First-principles data

1. LiBiHf₂O₆ (C2/m, #12), +1.6% biaxial strain in the (001) plane, other dimensions held: HSE06@PBE calculated band gap 4.41 eV
2. Tb2CoS4 (Fd-3m): DFT (PBE) energy of formation -1.71 eV per atom
3. HgMnSeTe (P3m1): DFT-LDA largest spin moment on one atom 4.583 μB
4. GaAlAs₂ (P3m1, #156): DFT (PBEsol) volume 23.0 Å³ per atom
5. Pt₃Pb₂TeS (R3m, #160), +0.75% biaxial strain in the (0001) plane: DFT (PBE) energy relative to the unstrained cell 0.208 meV/atom, mean in-plane stress, positive in tension 0.291 GPa
6. Ga₃AlO₆ (Cm, #8), -1.5% uniaxial strain along [001]: GFN1-xTB (tight binding) energy relative to the unstrained cell 1.440 meV/atom, uniaxial stress, positive in tension -2.774 GPa
7. LiBGeO₄ (I4̄, #82): DFT-LDA (remark: doubtful: it includes the strain energy of another functional's geometry) energy of formation -2.42 eV per atom
8. Ti4V3N7 (C2/m), -1% uniaxial strain along [100]: PET-OMAD-S (machine-learned potential) energy relative to the unstrained cell 0.840 meV/atom, uniaxial stress, positive in tension -2.991 GPa
9. InGaSe2 (R3m): r²SCAN+D3(BJ) lowest optical phonon at the zone centre (negative if imaginary) 50.65 cm⁻¹
10. Co₂NiSi₆ (P3̄m1, #164), -1.2% uniaxial strain along [0001]: MACE-MPA-0 (machine-learned potential) energy relative to the unstrained cell 1.545 meV/atom, uniaxial stress, positive in tension -3.239 GPa
11. Sb₂S₃, freestanding sheet: PBE0@PBE electron affinity 3.60 eV
12. Nb₃AsP₂ (Cm, #8): PET-MAD-S 1.6 (machine-learned potential) lowest optical phonon at the zone centre (negative if imaginary) 118.4 cm⁻¹
13. Pd2GeSi (Pmm2): DFT (PBE) energy of formation -0.32 eV per atom
14. TaNb₃P₄ (P3m1, #156): DFT (PBE) (remark: doubtful) density of states within about 0.2 eV of the Fermi level 0.417 states/eV per atom
15. BaCaTi2O6 (I4mm): DFT (PBE) volume 13.3 Å³ per atom
16. SiO₂ (Pna2₁, #33): MACE-MPA-0 (machine-learned potential) volume 15.7 Å³ per atom [experimental value: SiO2 (P3121): volume 12.56 Å³/atom (diffraction)]